First-principles data

| Crystal | Space group | Case | measured | Method | Remark | Result |
|---|---|---|---|---|---|---|
| LiNiTe₂ | R3̄m | - | - | r2SCAN+rVV10 | - | ΔHf -0.43 eV per atom |
| HgZn₃SeTe₃ | Pmm2 | - | - | DFT (PBEsol) | - | incompressibility 50 GPa |
| Ca₂Pt₂Cd | C2/m | - | - | DFT (PBEsol) | - | mean atomic volume 21.7 Å3/atom |
| TiGa2Al3 | P-4m2 | - | - | HSE06 hybrid DFT | - | ΔHf -0.24 eV per atom |
| Hf2Ti2CN | Cmmm | - | - | r2SCAN+SOC | - | density of states within about 0.2 eV of the Fermi energy 0.483 states/eV per atom |
| Mg₆AlGe | P4/mmm | - | - | r2SCAN meta-GGA | - | calculated density 2.537 g/cm3; mean nearest-neighbor separation 3.042 Å; cell length a 4.301 Å; c lattice constant 8.682 Å; avg. NN distance at the Ge site (12 neighbors) 3.045 Å |
| InGaAl₂N₄ | I4̄2m | ε_biax = +1.2% in the (001) plane | - | mBEEF | - | theoretical VBM–CBM gap 2.37 eV |
| FeCo₂Sn₄ | I4/mmm | - | - | PBEsol+DMFT | - | largest persistent d-electron local moment in the paramagnet 1.005 μB; maximum short-time (τ = 0) d-shell moment 1.886 μB; ratio of the quasiparticle effective mass to the band mass 2.046 |
| In₂O₃ | Pnma | - | In2O3 (R-3c): volume 12.61 Å³/atom (diffraction) | MACE-MPA-0 (machine-learned potential) | - | mean atomic volume 12.5 Å3/atom |
| KSeO₂F | P2₁/m | +1.6% strain along [100], no Poisson relaxation | - | MN15 | - | theoretical direct band gap 7.218 eV |
| ordered Rb₀.₈K₀.₂H | R3̄m | ε_biax = -2% in the (0001) plane | - | r2SCAN meta-GGA | without LO-TO splitting | highest phonon wavenumber at q = 0 (without LO–TO splitting) 781 cm-1 |
| Ba₂AuSb | P4/mmm | with the lattice vectors of Sr₂AuSb | - | r2SCAN meta-GGA | - | density of states within about 0.2 eV of the Fermi energy 0.279 states/eV per atom; mean Fermi velocity ⟨vF⟩ 5.610 10⁵ m/s; orientationally averaged unscreened plasma frequency 2.890 eV; in-plane Drude plasma frequency 1.996 eV; c-axis Drude plasma frequency 4.132 eV; orientation-averaged ρλ product 36.48 10⁻¹⁶ Ω m² |
| InSiCN | P3m1 | - | - | r2SCAN meta-GGA | without LO-TO splitting | highest phonon wavenumber at q = 0 (without LO–TO splitting) 819 cm-1 |
| NaRb2N | C2 | - | - | WC | - | mean atomic volume 29.4 Å3/atom |
| Sc2S | P4/nmm | +1.5% biaxial strain in the (100) plane, other dimensions held | - | HSE06 hybrid DFT | without LO-TO splitting | highest phonon wavenumber at q = 0 (without LO–TO splitting) 338 cm-1 |
| Ca₂CuO₃ | Immm | -3% strain along [100], no Poisson relaxation | - | PET-OMat-S (machine-learned potential) | - | lowest zone-center optical phonon frequency (negative if imaginary) 158.9 cm-1 |